First-principles data

Compound & Space group & System & experimental value & Theory & Remark & Result \\
\hline
cubic GaFe$_2$Ti & No. 225 & - & a = 5.854 Å (diffraction) & DFT (r2SCAN) & doubtful & a 5.955 Å; mass density 7.213 g/cm3; average nearest-neighbor distance 2.578 Å; shortest Ti–neighbor distance in the first coordination shell 2.578 Å; largest Ti–ligand distance in the first coordination shell 2.578 Å \\
hexagonal In$_3$PtPd$_2$Ti$_3$ & No. 189 & - & - & DFT (r2SCAN) & - & a 7.633 Å; cell parameter along the c axis 3.136 Å; mass density 9.402 g/cm3; average nearest-neighbor distance 2.764 Å \\
monoclinic Al$_5$GaP$_4$Sb$_2$ & No. 8 & - & - & DFT-PBEsol & - & ΔE$_f$ -0.35 eV per atom \\
hexagonal AuCaAs & No. 189 & - & - & r2SCAN+D3(BJ) & doubtful: it includes the strain energy of another functional's geometry & relative energy E$_{rel}$ (reference: P$\bar{6}$m2 structure) 14.78 meV per atom \\
rhombohedral Al$_3$In$_2$P$_5$ & No. 160 & -2% biaxial strain in the (0001) plane & - & DFT (LDA) & - & electron effective mass 0.34 m₀ \\
monoclinic Ta$_2$O$_5$ & No. 12 & -1.2% uniaxial strain along [100] & unstrained Ta2O5 (Pmmm): volume 12.73 Å³/atom (diffraction) & DFT-PBEsol & - & volume 17.7 A^3/atom \\
monoclinic Cd$_3$MnMg$_4$S$_4$Te$_4$ & No. 8 & - & - & DFT-PBEsol & - & harmonic average of the effective mass of holes over crystal directions 0.405 m₀; maximum site-projected spin moment 4.208 μB \\
tetragonal Cu$_2$Zr$_2$GeSiSb$_2$ & No. 115 & - & - & DFT (r2SCAN) & - & second-order elastic constant C$_{33}$ 131.1 GPa; second-order elastic constant C$_{44}$ 54.65 GPa; Poisson's ratio (Voigt–Reuss–Hill average) 0.281; longitudinal wave speed c$_L$ in a polycrystal 4.988 km s⁻¹; polycrystalline transverse sound velocity 2.751 km s⁻¹; Debye temperature from elastic wave velocities 344.8 K \\